DFT results

TaNbN2 (space group No. 44) by PBE -> volume 10.9 Å³ per atom
InGaP2 (space group No. 43) by PET-OMAD-S+D3(BJ) (machine-learned potential) -> volume 22.0 Å³ per atom
LaYCo4P4 (space group No. 12), +1% (001) biaxial strain by SevenNet-0 (machine-learned potential) -> volume 14.9 Å³ per atom
ZrMo3N4 (space group No. 164) by rev-vdW-DF2 -> density of states within about 0.2 eV of the Fermi level 0.395 states/eV per atom
Ba2SrTi3O9 (space group No. 25), -3.6% strain along [001], no Poisson relaxation by SevenNet-l3i5+D3(BJ) (machine-learned potential) (remark: doubtful) -> energy relative to the unstrained cell 8.720 meV/atom, uniaxial stress, positive in tension -7.235 GPa
In4NAs3 (space group Pmm2), -1% biaxial strain in the (010) plane by LDA -> longest distance from As to its first shell of neighbours 2.652 Å, strain normal to the (010) plane 0.756 %
Fe2NiV6O18 (space group No. 2) by PBE+U -> largest spin moment on one atom 3.720 μB
Pb2SnHfO6 (space group No. 123) by SCAN (remark: doubtful: it includes the strain energy of another functional's geometry) -> formation energy -2.16 eV per atom
SiGe (space group P3m1), at 1 GPa by HSE06 -> theoretical band gap 0.91 eV; vs expt.: Si0.5Ge0.5 (alloy, amorphous): optical gap 1.43 eV (film, hydrogenated a-Si,Ge:H, about 50 at.% Ge, magnetron sputtered, Tauc plot)
Ta2CrC3 (space group No. 71), -2% (001) biaxial strain by PBEsol -> density of states within about 0.2 eV of the Fermi level 0.421 states/eV per atom, spin polarisation near the Fermi level 23.16 %, largest spin moment on one atom 1.930 μB, energy relative to the unstrained cell 17.23 meV/atom, mean in-plane stress, positive in tension -13.54 GPa
CaBaSn2O6 (space group No. 123) by PBE -> formation energy -2.12 eV per atom
Pt4In5Ga3 (space group No. 215) by MACE-MPA-0 (machine-learned potential) -> longitudinal speed of sound in a polycrystal 3.257 km/s, transverse speed of sound in a polycrystal 1.336 km/s, elastic Debye temperature 162.8 K
RbTlBi2O4 (space group No. 5) by PBE -> density 6.912 g/cm³, mean distance to the nearest neighbour 2.285 Å, lattice constant a 7.869 Å, lattice constant b 9.734 Å, lattice constant c 5.958 Å, β of the conventional cell 125.6 °
rhombohedral GeSe by PBEsol (remark: without LO-TO splitting) -> highest zone-center phonon 127 cm⁻¹; vs expt.: GeSe (gamma, hexagonal layered, P63mc): highest zone-centre phonon 269 cm⁻¹ (Raman spectroscopy)
Suzuki-type Li6MgCl8 (space group Fm-3m) by WC -> theoretical band gap 6.05 eV
wurtzite CdSe by WC -> lowest optical phonon at the zone centre (negative if imaginary) 33.61 cm⁻¹
In2GaSbN4 (space group No. 156) by LDA (remark: doubtful: it includes the strain energy of another functional's geometry) -> formation energy -0.14 eV per atom
CdHgS2 (space group No. 115), -2.25% biaxial strain in (001), no Poisson relaxation by MACE-MPA-0 (machine-learned potential) (remark: without LO-TO splitting) -> highest zone-center phonon 277 cm⁻¹
argutite (GeO2), +0.8% (001) biaxial strain by PBE -> strain normal to the (001) plane -0.468 %
HfGeO4 (space group No. 30) by SevenNet-0 (machine-learned potential) -> lowest optical phonon at the zone centre (negative if imaginary) 98.91 cm⁻¹
alpha-V2O5 (space group Pmmn) by RPBE -> electron effective mass 2.73 electron masses
LaRu3Si2 (space group No. 191), +4.5% biaxial strain in (0001), no Poisson relaxation by PBEsol -> mean distance to the nearest neighbour 2.621 Å, shortest distance from Ru to its first shell of neighbours 2.468 Å, longest distance from Ru to its first shell of neighbours 2.468 Å
Cr8Mn4Ge3Si (space group No. 166) by PBE -> lattice constant a 4.157 Å, lattice constant c 40.73 Å
TiNbN2 (space group No. 123) by optB88-vdW -> density of states within about 0.2 eV of the Fermi level 0.486 states/eV per atom, mean Fermi velocity 7.358 10⁵ m/s, energy relative to the P-6m2 structure -53.82 meV/atom
FeCoB2 (space group No. 11), +1% uniaxial strain parallel to [100] by PBE -> magnetic moment 0.26 μB per atom
BiCr2SbO6 (space group No. 146) by PBE+U -> lattice constant a 5.596 Å, lattice constant c 13.89 Å
SnBi4Te7 (space group P-3m1) by LDA (remark: doubtful: the gap is so narrow that the bands may be inverted) -> electron effective mass 0.10 electron masses
L12 Ni3Fe (space group Pm-3m), +1% uniaxial strain along [001], other dimensions held by LDA -> magnetic moment 1.14 μB per atom; vs expt.: unstrained Ni3Fe (Pm-3m): saturation moment per atom 1.183 μB (magnetic induction)
Ti2NbN3 (space group No. 139), +2.25% biaxial strain in (001), no Poisson relaxation by optB88-vdW -> density of states within about 0.2 eV of the Fermi level 0.478 states/eV per atom
L10 FePt, +1.5% biaxial strain in (001), no Poisson relaxation by MEAM (force field) -> energy relative to the unstrained cell 9.331 meV/atom, mean in-plane stress, positive in tension 7.164 GPa
PtNiSi2 (space group No. 9) by PBEsol (remark: doubtful: it includes the strain energy of another functional's geometry) -> energy relative to the Pmc21 order 5.106 meV/atom
NiHgPb4 (space group No. 97) by revPBE -> density of states within about 0.2 eV of the Fermi level 0.504 states/eV per atom